Calculated properties

| compound | symmetry | method | bulk modulus B [GPa] | experiment |
|---|---|---|---|---|
| Y3Pt5Se | #139 | r2SCAN | 123 | - |
| Nb4Mo2C5 | #12 | r2SCAN | 244 | - |
| scandium disilicate | #96 | r2SCAN | 182 | - |
| SiC3 | #122 | r2SCAN+rVV10 | 303 | - |
| Ti9N7 | #2 | r2SCAN | 236 | - |
| NiAs-type palladium antimonide | - | r2SCAN+rVV10 | 121 | - |
| Zr4C3 | C2/m | r2SCAN | 181 | - |
| Ni3Ga3Ge2 | R3m | r2SCAN | 125 | - |
| ZrNbSi | #62 | r2SCAN | 160 | - |
| YSiBO5 | #152 | r2SCAN | 159 | - |
| Mo2NiRu | #59 | r2SCAN | 277 | - |
| triclinic copper tungstate | - | r2SCAN+U+rVV10 | 135 | bulk modulus = 139 GPa (triclinic cuproscheelite, high-pressure powder x-ray diffraction) |